Calculated properties

B2 PdCu [No. 221] was studied in WC, where its calculated E_gap equals 0.00 eV. As measured, it has a band gap of 0 eV (metallic, no gap).
Within rev-vdW-DF2, ScMn2In4 [I4/mmm] is found to have a calculated E_gap of 0.00 eV.
Within DFT-HSE06, YRuPO [No. 129] (ε_biax = +0.5% in the (001) plane) is found to have a calculated E_gap of 0.00 eV.
ZrMn2Al5 [No. 139] was studied in PBEsol+DMFT, where its calculated E_gap equals 0.00 eV.
W2Nb3Ni [Pmmm] was studied in DFT-r2SCAN, where its calculated E_gap equals 0.00 eV.
Within revTPSS, Cr4CoNiB4 [No. 47] is found to have a calculated E_gap of 0.00 eV.
Within DFT-HSE06, double perovskite Ca3WO6 ([100] axis strained uniaxially by +1.2%) is found to have a calculated E_gap of 4.62 eV. Experiment gives unstrained Ca3WO6 (P21/c) a band gap of 3.6 eV (powder, diffuse reflectance).
Within DFT-HSE06, GeSe2 [No. 60] is found to have a calculated E_gap of 0.00 eV. Measurements on GeSe2 (amorphous) find an optical gap of 2.24 eV (298 K, approximate).
Within DFT-HSE06, stishovite (SiO2) is found to have a calculated E_gap of 7.78 eV. When SiO2 (P42/mnm) is measured, the optical gap is 8.75 eV (single crystal, 290 K, optical absorption threshold).
BeSiSb2 [No. 43] was studied in DFT-HSE06, where its calculated E_gap equals 0.98 eV.
LuIrAl [No. 189] was studied in DFT-HSE06, where its calculated E_gap equals 0.00 eV.
TiTa2VC3 [No. 160] was studied in DFT-PBEsol, where its calculated E_gap equals 0.00 eV.
Within HSE06+D3(BJ), Pd5SnTe2 [No. 139] is found to have a calculated E_gap of 0.00 eV.
U2Ru3Al [No. 194] was studied in DFT-HSE06, where its calculated E_gap equals 0.00 eV.
Within OFR2, ScHf2Fe9 [R-3m] is found to have a calculated E_gap of 0.00 eV.
Within HISS, CaIrO3 [No. 182] is found to have a calculated E_gap of 0.00 eV. In experiments on CaIrO3 (post-perovskite, Cmcm), the band gap is 0.34 eV (resistivity).